Crystal, Symmetry, Method, r2SCAN volume at 300 K including vibrational effects [Å³ per atom], experimental value
alpha-Sb2Te3, -, "r2SCAN+rVV10, at 300 K with vibrations", 33.30, "volume 31.97 Å³/atom (302 K, diffraction)"
Ca2LaRuO6, "Pc, monoclinic", "r2SCAN+rVV10, at 300 K with vibrations", 13.24, -
MgBeSi2As4, I-4, "r2SCAN, at 300 K with vibrations", 21.33, -
NdCoSi3, "I4mm, tetragonal", "r2SCAN, at 300 K with vibrations", 16.42, -
karrooite (MgTi2O5), "Cmcm, orthorhombic", "r2SCAN, at 300 K with vibrations", 11.48, volume 11.37 Å³/atom (diffraction)
DyP, "Fm-3m, cubic", "r2SCAN, at 300 K with vibrations", 22.93, -
TiVGaC, "P63mc, hexagonal", "r2SCAN, at 300 K with vibrations", 12.71, -
Th2Zn17-type Sm2Fe15Al2, -, "r2SCAN, at 300 K with vibrations", 14.39, -
Ga2SiO5, "Pnnm, orthorhombic", "r2SCAN, at 300 K with vibrations", 11.77, -
Li3Al2, "R-3m, rhombohedral", "r2SCAN, at 300 K with vibrations", 16.67, -
ScAuGe, "P63mc, hexagonal", "r2SCAN, at 300 K with vibrations", 18.89, volume 18.34 Å³/atom (diffraction)
Ga8SbAs7, F-43m, "r2SCAN+rVV10, at 300 K with vibrations", 23.39, -
BaCuSF, "P4/nmm, tetragonal", "r2SCAN, at 300 K with vibrations", 19.43, -
TiCoRuAl, "F-43m, cubic", "r2SCAN, at 300 K with vibrations", 13.05, -
K2Pb(OH)6, "R-3, rhombohedral", "r2SCAN+rVV10, at 300 K with vibrations", 10.92, -
ordered MnSb0.75As0.25, "P-6m2, hexagonal", "r2SCAN, at 300 K with vibrations", 21.05, -
Heusler ScPd2Sn, Fm-3m, "r2SCAN+rVV10, at 300 K with vibrations", 17.52, volume 17.19 Å³/atom (diffraction)